MgSnN2 [P-4m2]
functional: HSE06
calculated smallest valence-to-conduction band separation at the same k-point: 2.02 eV
bandgap calculated with spin–orbit coupling (SOC): 2.02 eV
experimental value: MgSnN2 (alloy, Fm-3m): band gap 2.3 eV

Gd2O2Se3V2 [P3m1]
functional: HSE06
calculated smallest valence-to-conduction band separation at the same k-point: 2.73 eV
bandgap calculated with spin–orbit coupling (SOC): 2.56 eV

O4Tl3V [Imm2]
functional: HSE06
calculated smallest valence-to-conduction band separation at the same k-point: 3.58 eV
bandgap calculated with spin–orbit coupling (SOC): 3.22 eV

AlCa2GaO5 [Ima2]
functional: HSE06
calculated smallest valence-to-conduction band separation at the same k-point: 4.48 eV

La2S3 [Pnma]
functional: HSE06
calculated smallest valence-to-conduction band separation at the same k-point: 1.73 eV
experimental value: La2S3 (γ, Th3P4-defect structure, I-43d): optical gap 2.9 eV

Na2S12Zn11 [P-4m2]
functional: HSE06
calculated smallest valence-to-conduction band separation at the same k-point: 3.20 eV

BeCu2SiTe4 [Pc]
functional: HSE06
calculated smallest valence-to-conduction band separation at the same k-point: 1.62 eV
bandgap calculated with spin–orbit coupling (SOC): 1.08 eV

GeS2 [P-3m1]
functional: HSE06
calculated smallest valence-to-conduction band separation at the same k-point: 1.73 eV

Ir2K6O9 [Pmmn]
functional: r2SCANh
calculated smallest valence-to-conduction band separation at the same k-point: 1.54 eV
density: 4.26 g cm⁻³
E_hull (compound itself excluded from the hull): 13 meV per atom

Al4Mo2O9 [P-3c1]
functional: r2SCAN
calculated smallest valence-to-conduction band separation at the same k-point: 1.80 eV
bandgap calculated with spin–orbit coupling (SOC): 1.69 eV

LaO4Ta [Pna21]
functional: HSEsol
calculated smallest valence-to-conduction band separation at the same k-point: 4.95 eV
density: 7.95 g cm⁻³
E_hull (compound itself excluded from the hull): -52 meV per atom

DyO4Pa [Fd-3m]
functional: HSE06
remark: 4f levels left out
calculated smallest valence-to-conduction band separation at the same k-point: 4.41 eV

half-Heusler CoSbTi [F-43m]
functional: HSE06
calculated smallest valence-to-conduction band separation at the same k-point: 2.42 eV

LiGaO2 [I41/amd]
functional: HSE06
calculated smallest valence-to-conduction band separation at the same k-point: 5.69 eV
bandgap calculated with spin–orbit coupling (SOC): 5.37 eV
experimental value: LiGaO2 (Pna21): band gap 5.2 eV, band gap 5.6 eV (powder, optical band gap)

perovskite GaGdO3
functional: HSE06
calculated smallest valence-to-conduction band separation at the same k-point: 5.72 eV
density: 8.14 g cm⁻³
E_hull (compound itself excluded from the hull): 39 meV per atom

InLiO2 [C2/m]
functional: HSE06
calculated smallest valence-to-conduction band separation at the same k-point: 3.71 eV
bandgap calculated with spin–orbit coupling (SOC): 3.45 eV
experimental value: InLiO2 (I41/amd): optical gap 4.0 eV (from a Tauc plot, at an unstated temperature, by diffuse reflectance, on a powder)

Na4LiInO4 [Pmmn]
functional: HSE06
calculated smallest valence-to-conduction band separation at the same k-point: 3.42 eV
bandgap calculated with spin–orbit coupling (SOC): 3.41 eV

BBaFO3Zn [P-6]
functional: HSE06
calculated smallest valence-to-conduction band separation at the same k-point: 6.10 eV
bandgap calculated with spin–orbit coupling (SOC): 5.46 eV
experimental value: optical gap 5.56 eV (UV cut-off)

AgAlBLiS4 [I-4]
functional: HSE06
calculated smallest valence-to-conduction band separation at the same k-point: 3.85 eV

As8Ga2Ge3Zn3 [P-4]
functional: r2SCAN+rVV10
calculated smallest valence-to-conduction band separation at the same k-point: 0.58 eV

B2Cs2Ga2O7 [P321]
functional: HSE06
calculated smallest valence-to-conduction band separation at the same k-point: 5.54 eV

Ga3O4 [P63mc]
functional: HSE06
calculated smallest valence-to-conduction band separation at the same k-point: 2.80 eV
bandgap calculated with spin–orbit coupling (SOC): 2.59 eV

Cs4MgS3 [P-1]
functional: r2SCAN
calculated smallest valence-to-conduction band separation at the same k-point: 2.89 eV
bandgap calculated with spin–orbit coupling (SOC): 2.85 eV

LaN2Sb [Cc]
functional: HSE06
calculated smallest valence-to-conduction band separation at the same k-point: 1.86 eV
bandgap calculated with spin–orbit coupling (SOC): 1.63 eV

BaO4Zn3 [P3121]
functional: HSE06
calculated smallest valence-to-conduction band separation at the same k-point: 3.10 eV
bandgap calculated with spin–orbit coupling (SOC): 3.09 eV

Ag3Mg2O6Ta [P63/mcm]
functional: HSE06
calculated smallest valence-to-conduction band separation at the same k-point: 2.94 eV

NaMn2FeO6 [C2/m]
functional: PBE0
calculated smallest valence-to-conduction band separation at the same k-point: 4.70 eV
density: 3.85 g cm⁻³

Br6Cd3Sb2 [R-3m]
functional: HSE06
calculated smallest valence-to-conduction band separation at the same k-point: 0.88 eV
bandgap calculated with spin–orbit coupling (SOC): 0.59 eV

LiSbSr [Pnma]
functional: HSE06
calculated smallest valence-to-conduction band separation at the same k-point: 1.18 eV
bandgap calculated with spin–orbit coupling (SOC): 1.00 eV

CaMgN4Si2 [Pc]
functional: HSE06
calculated smallest valence-to-conduction band separation at the same k-point: 4.82 eV

Ca3GeNaSe3 [P-42m]
functional: HSE06
calculated smallest valence-to-conduction band separation at the same k-point: 0.67 eV
bandgap calculated with spin–orbit coupling (SOC): 0.09 eV

F4Ta [I4/mmm]
functional: HSE06
calculated smallest valence-to-conduction band separation at the same k-point: 2.44 eV